PBEsol run on TiPtAu2 (space group P4/mmm) finished: mean Fermi velocity ⟨v_F⟩ = 1.993 10⁵ m/s, spin polarization near E_F = 58.71 %, Voigt–Reuss–Hill shear modulus = 40.80 GPa, Young's modulus E in the Hill approximation = 114.4 GPa, second-order elastic constant C11 = 246.4 GPa, second-order elastic constant C12 = 160.2 GPa
r2SCAN run on Zr2VB4 (space group #71) finished: near-Fermi-level density of states (DOS, window half-width ≈ 0.2 eV) = 0.414 states/eV per atom
HSE06 run on CdZn3Se2Te2 (space group #6), -3.6% biaxial strain in the (010) plane finished: volume = 26.3 Å3/atom
LDA run on Ga7P5As2 (space group #160) finished: directional harmonic mean hole mass ⟨1/m_h*⟩⁻¹ = 0.197 m_0
r2SCAN run on SrAg2SiS4 (space group #23) finished: lowest zone-center optical phonon frequency (negative if imaginary) = 45.98 1/cm
PET-MAD-S 1.6 (machine-learned potential) run on WRu3Si4 (space group #146), +0.75% shear strain between [11-20] and [1-100] finished: total energy per atom referenced to zero strain = 0.255 meV atom⁻¹, shear stress = 0.784 GPa
PBEsol+DMFT run on K3MgCuBiO6 (space group #5) finished: largest long-lived d-shell local moment in the paramagnetic state = 0.957 μ_B, maximum short-time (τ = 0) d-shell moment = 0.986 μ_B
WC run on MgTa2O6 (magnesium ditantalate) (space group #44) finished: volume = 12.1 Å3/atom; vs measured: MgTa2O6 (P42/mnm): volume = 11.38 Å³/atom (diffraction)
rVV10 run on ZrNbGe (space group #139) finished: near-Fermi-level density of states (DOS, window half-width ≈ 0.4 eV) = 0.540 states/eV per atom
r2SCAN+rVV10 run on Sc3Ru2Pt (space group #123) finished: near-Fermi-level density of states (DOS, window half-width ≈ 0.2 eV) = 0.389 states/eV per atom
HSE06 run on Rb2FCl (space group #166) finished: theoretical direct gap E_g,dir = 6.215 eV
r2SCAN run on LiAlTe2 (space group I4/mcm) finished: volume = 27.6 Å3/atom
HSE06 run on W5Mo (space group #123), on the lattice of Nb5Mo (remark: without LO-TO splitting) finished: highest phonon wavenumber at q = 0 (without LO–TO splitting) = 225 1/cm
HSE06 run on BeZnSe2 (space group #33) finished: theoretical bandgap = 3.67 eV
PET-OMat-S (machine-learned potential) run on Mo3Si4 (space group #139) finished: volume = 13.9 Å3/atom
PBEsol run on IrC (space group #194) finished: volume = 9.9 Å3/atom
r2SCAN run on Mg3ZnO4 (space group C2/m), +0.8% biaxial strain in the (010) plane finished: theoretical bandgap = 4.00 eV
HSE06 run on Ti2VC2Si (space group #187) finished: volume = 11.2 Å3/atom
r2SCAN run on Hf3Cu2 (space group I4/mmm), at 4 GPa finished: lattice parameter a = 3.195 angstrom, unit-cell parameter c = 16.90 angstrom, crystallographic density D_x = 12.75 g/cc, mean NN distance = 2.733 angstrom, mean radius of the first coordination shell around the hafnium site = 3.052 angstrom
MS0 run on TlPdF3 (space group #221) finished: near-Fermi-level density of states (DOS, window half-width ≈ 0.4 eV) = 0.283 states/eV per atom
LDA run on VIrCo (space group P63/mmc), +1.5% biaxial strain in the (0001) plane finished: volume = 12.1 Å3/atom
PBEsol run on Ba2MnZn2As2O2 (space group #139), +1% biaxial strain in the (001) plane (remark: without LO-TO splitting) finished: highest phonon wavenumber at q = 0 (without LO–TO splitting) = 362 1/cm
PBEsol+SOC run on MnIn (space group #191), -2% uniaxial strain along [11-20] finished: near-Fermi-level density of states (DOS, window half-width ≈ 0.2 eV) = 1.167 states/eV per atom, maximum local spin moment = 3.141 μ_B, highest atom-resolved orbital moment m_L in absolute value = 0.010 μ_B
HISS run on Ag2InGaSSe3 (space group #1) finished: polycrystalline longitudinal elastic wave velocity v_l = 3.870 km s⁻¹, S-wave velocity of the polycrystalline material = 1.857 km s⁻¹, Debye temperature Θ_D from the average sound velocity = 211.6 K
LAK run on Cd2TeO (space group P-4m2) finished: near-Fermi-level density of states (DOS, window half-width ≈ 0.4 eV) = 0.211 states/eV per atom
HSE12s run on dhcp palladium finished: volume = 14.9 Å3/atom; vs measured: Pd (Fm-3m): volume = 14.75 Å³/atom (diffraction)
r2SCAN run on ZrCrAu8 (space group #83), on the lattice of ZrTiAu8 finished: mean NN distance = 2.870 angstrom, average nearest-neighbor distance at the 12-coordinate Cr site = 2.890 angstrom
HSE06 run on Li3Nb3FeOs2Sn3 (space group #44) finished: highest zone-center phonon frequency of the computed cell = 455.1 1/cm, energy of mixing ΔE_mix (reference states: LiNbFeSn and LiNbOsSn, both in space group F-43m) = 5.933 meV atom⁻¹
LDA run on AcAgOSe (space group #129), +0.5% biaxial strain in the (110) plane finished: volume = 20.0 Å3/atom
r2SCAN+rVV10+SOC run on RuOF (space group #156) finished: maximum local spin moment = 0.706 μ_B, highest atom-resolved orbital moment m_L in absolute value = 0.006 μ_B
r2SCAN+SOC run on ZnHgTe2 (space group P3m1), -1.5% biaxial strain in the (11-20) plane finished: theoretical bandgap = 0.15 eV
HSE06 run on Ag2InSn3 (space group #42) (remark: doubtful) finished: energy of mixing ΔE_mix (reference states: AgIn2 and AgSn2, both in space group I4/mcm) = -13.71 meV atom⁻¹